Computed values

- InSbSnS(11-20) surface in R3m, no. 160, 4.8 Å film: r2SCAN mean distance to the nearest neighbour 2.636 Å, distance between the film's outermost nuclei 3.421 Å, shortest distance between two atoms 2.559 Å
- Sr2Mn3As2O2 in I4/mmm, no. 139: r2SCAN density of states within about 0.2 eV of the Fermi level 0.363 states/eV per atom, spin polarisation near the Fermi level -20.31 %, largest spin moment on one atom 4.266 μB [measured: ordered moment 3.5 μB (for Mn, 4 K, neutron powder diffraction)]
- InAl3N4 in Amm2: TM calculated widest gap near the Fermi level 1.964 eV, calculated gap between filled and empty levels 1.964 eV
- titanium zinc silicide Ti2Zn5Si in Pbam, no. 55: rev-vdW-DF2 density of states within about 0.4 eV of the Fermi level 0.385 states/eV per atom
- ordered SrS0.25Se0.75(110) surface in P2/c, no. 13, 11.0 Å film: vdW-DF3-opt1 ionization potential 4.87 eV
- KTaO3 in Pm-3m: SevenNet-l3i5 (machine-learned potential) longitudinal speed of sound in a polycrystal 7.037 km/s, transverse speed of sound in a polycrystal 4.089 km/s, elastic Debye temperature 573.1 K [measured: Debye temperature 311 K (single crystal)]
- VW in Fd-3m, (110) surface, 8.7 Å film: PBEsol density of states within about 0.2 eV of the Fermi level 1.000 states/eV per atom
- Sr-Ca-Zn compound Sr5CaZn6 in C2/m, no. 12, Hf_Sr (site 3 of 3), 1 in 15: HSE06 (remark: doubtful) substitution energy 0.74 eV
- ordered NbWS1.5Se2.5 in Pm, no. 6, neutral V_Se (site 3 of 5), 24-atom cell, from the pure elements: MS-PBEl (remark: doubtful: it includes the strain energy of another functional's geometry) formation energy 2.94 eV
- Rb4PtAsP in C2/m, no. 12: WC calculated band gap 0.00 eV
- Ba-Rh-Zn compound BaRh2Zn in R3m, no. 160, (11-20) facet, 4.4 Å film: r²SCAN+SOC density of states within about 0.2 eV of the Fermi level 0.810 states/eV per atom
- Ag5Al3 in P-4m2, Si substituting for Al (next to 8 Ag and 4 Al), 1 in 12: r2SCAN density of states within about 0.4 eV of the Fermi level 0.269 states/eV per atom